When Ni3Pt (No. 225) is calculated with PBE, the average volume per atom is 12 A^3/atom.
We ran rev-vdW-DF2 on GeSb2S2Te2 (No. 160) (+3% biaxial strain parallel to (0001)) and found that its average volume per atom is 28 A^3/atom.
We ran LDA on ordered Sn0.25Ge0.75 (No. 156) and found that its average volume per atom is 25 A^3/atom.
We ran PBE on ordered TiSi0.5Ge1.5 (No. 8) and found that its average volume per atom is 18 A^3/atom.
When TiRh (No. 123) (+1.2% biaxial strain parallel to (001)) is calculated with SevenNet-0 (machine-learned potential), the average volume per atom is 15 A^3/atom. When unstrained TiRh (P4/mmm) is measured, the volume is 14.95 Å³/atom (diffraction).
When ordered LiCl0.75Br0.25 (No. 166) (at 2 GPa) is calculated with PBE, the average volume per atom is 17 A^3/atom.
We ran PW91 on ordered Mg0.5Hg0.5S0.75Se0.25 (No. 156) and found that its average volume per atom is 26 A^3/atom.
We ran PET-OMat-S (machine-learned potential) on InAl2Sb2As (No. 44) and found that its average volume per atom is 30 A^3/atom.
We ran PBE on SnPbSi (No. 8) and found that its average volume per atom is 32 A^3/atom.
We ran r2SCAN+rVV10 on Sc2Ge2O5 (P-3m1) and found that its average volume per atom is 13 A^3/atom.
When TaNb2P3 (No. 38) is calculated with r2SCAN, the average volume per atom is 16 A^3/atom.
When CoCrF4 (No. 65) is calculated with SevenNet-l3i5 (machine-learned potential), the average volume per atom is 13 A^3/atom.
We ran optB88-vdW on ZrGeCl6 (No. 162) and found that its average volume per atom is 28 A^3/atom.
We ran SevenNet-0 (machine-learned potential) on TiTa2Nb2N5 (No. 12) (+2% biaxial strain parallel to (010)) and found that its average volume per atom is 11 A^3/atom.
When KO3Br (R3m) (+2.4% uniaxial strain along [1-100]) is calculated with r2SCAN+D3(BJ), the average volume per atom is 17 A^3/atom. Measurements on unstrained KO3Br (R3m) find a volume of 16.95 Å³/atom (diffraction).
We ran PBEsol on ordered KTa0.5Nb0.5O3 (No. 6) and found that its average volume per atom is 13 A^3/atom.
We ran PBE on TiOS (No. 65) and found that its average volume per atom is 14 A^3/atom.
When InB7N8 (No. 35) is calculated with PBE+D3(BJ), the average volume per atom is 10 A^3/atom.
We ran PBEsol on NaInSe2 (No. 166) (+2.4% [1-100] uniaxial strain) and found that its average volume per atom is 24 A^3/atom. Experiment gives unstrained NaInSe2 (R-3m) a volume of 23.79 Å³/atom (diffraction).
We ran LDA on Cu (copper) and found that its average volume per atom is 11 A^3/atom. As measured, it has a volume of 11.50 Å³/atom (diffraction).
We ran EAM (force field) on B2 W0.5Mo0.5 (+0.75% biaxial strain parallel to (001)) and found that its average volume per atom is 16 A^3/atom.
When ordered Hf1.5Zr0.5N (No. 38) (-0.75% biaxial strain parallel to (100)) is calculated with SevenNet-l3i5 (machine-learned potential), the average volume per atom is 16 A^3/atom.
We ran MACE-MPA-0+D3(BJ) (machine-learned potential) on ordered MoSe1.5Te0.5 (No. 156) (-2.25% biaxial strain parallel to (0001)) and found that its average volume per atom is 21 A^3/atom.
We ran MS2 on SiO2 (silica) (No. 180) (at 4 GPa) and found that its average volume per atom is 13 A^3/atom. In the lab, SiO2 (P6222) at ambient pressure shows a volume of 13.23 Å³/atom (diffraction).